Nb [Im-3m]
functional: PBEsol
theoretical density: 8.847 g/cm³
mean NN distance: 2.830 Å
lattice parameter a: 3.267 Å
average distance from the Nb site to its 8 nearest neighbors: 2.830 Å
experimental value: density 8.55 g/cm³ (annealed sheet), a = 3.294 Å

InGaNAs [P3m1]
functional: optB88-vdW
B_0: 66 GPa

eta2-AlCu
functional: revTPSS
remark: doubtful: it includes the strain energy of another functional's geometry
total energy with respect to the P-1 structure: 0.55 meV per atom

MnSe [Pmc21], -1% uniaxial strain along [100]
functional: LDA
magnetic moment per atom: 0.00 μB per atom

monoclinic Al3B2N6Y [#8]
functional: rev-vdW-DF2
average distance from the Y site to its 4 nearest neighbors: 2.256 Å

monoclinic C5Ta6 [#12]
functional: PET-OMat-S (machine-learned potential)
modulus of rigidity (Hill average): 152.1 GPa
Hill Young's modulus E_H: 382.4 GPa
Voigt-Reuss-Hill Poisson ratio ν_VRH: 0.258
polycrystalline longitudinal sound velocity: 5.714 km/s
polycrystalline shear wave velocity: 3.265 km/s
elastic Debye temperature θ_D: 470.2 K

orthorhombic F7MgNiTl2 [#74]
functional: PBE+U
cell volume per atom: 14.9 Å³ per atom

rhombohedral Bi2GeS5Sn [#160]
functional: rev-vdW-DF2
cell volume per atom: 25.0 Å³ per atom

trigonal Al2Si [#164]
functional: SevenNet-l3i5 (machine-learned potential)
lowest optical phonon frequency at Γ (imaginary shown as negative): 75.30 cm⁻¹

Mg5AgAuZn5 [Pm]
functional: PBEsol
lattice parameter a: 5.159 Å
lattice parameter b: 2.997 Å
unit-cell edge length c: 13.69 Å
theoretical density: 5.908 g/cm³
mean NN distance: 2.764 Å
∠(a, c) of the conventional cell: 90.30 deg

monoclinic ordered Ge0.25Si0.75 [#10], ε = +1% along [100], all other strain components zero
functional: GFN1-xTB (tight binding)
remark: without LO-TO splitting
highest phonon wavenumber at q = 0 (without LO–TO splitting): 437 cm⁻¹
experimental value: Ge0.25Si0.75 (diamond-type random alloy, Fd-3m): highest zone-centre phonon 502 cm⁻¹ (film, 300 K, Raman scattering)

HgS [P63mc], -1% uniaxial strain along [11-20]
functional: Stillinger-Weber (force field)
total energy per atom referenced to zero strain: 0.536 meV per atom
σ_uniaxial (tensile > 0): -0.683 GPa